Simulation summary

Formula & Space group & lab value & Theory & Result \\
\hline
CaAuP & Amm2 & - & r2SCAN+SOC & density of states within about 0.4 eV of the Fermi level 0.216 states/eV per atom \\
Hf2Nb3Mo & Cmmm & - & HSE06 hybrid DFT & density of states within about 0.4 eV of the Fermi level 0.824 states/eV per atom; highest zone-centre vibration of the computed cell 226.7 cm⁻¹; energy of mixing from Hf5Mo and Nb5Mo in the Cmmm structure 54.49 meV/atom \\
Ti3Zn6Si2Ge & C2/m & - & DFT (PBEsol) & density of states within about 0.4 eV of the Fermi level 0.352 states/eV per atom; shear modulus (Hill average) 80.79 GPa; Young's modulus (Hill average) 199.9 GPa; highest zone-centre vibration of the computed cell 344.7 cm⁻¹; energy of mixing from TiZn2Si and TiZn2Ge in the P4/mmm structure 1.391 meV/atom; Poisson's ratio (Hill average) 0.237 \\
L12 Pd$_{3}$Fe & - & ordered moment = 2.73 μB (ordered AuCu3 type, for Fe) & rVV10 & density of states within about 0.4 eV of the Fermi level 1.054 states/eV per atom; spin polarisation near the Fermi level -53.66 %; largest spin moment on one atom 3.205 μB \\
PtZr$_{3}$Se$_{8}$ & P$\bar{3}$m1 & - & rVV10 & density of states within about 0.4 eV of the Fermi level 0.190 states/eV per atom \\
InBiO2 & C2/m & - & DFT-LDA & density of states within about 0.4 eV of the Fermi level 0.148 states/eV per atom \\
Zr$_{3}$HfGe$_{4}$ & Cm & - & DFT (PBEsol) & density of states within about 0.4 eV of the Fermi level 0.365 states/eV per atom; highest zone-centre vibration of the computed cell 267.4 cm⁻¹; energy of mixing from ZrGe and HfGe in the Cmcm structure 0.167 meV/atom \\
NaAgFeBr4 & P2/m & - & LAK & density of states within about 0.4 eV of the Fermi level 0.363 states/eV per atom; spin polarisation near the Fermi level -100 %; largest spin moment on one atom 3.622 μB \\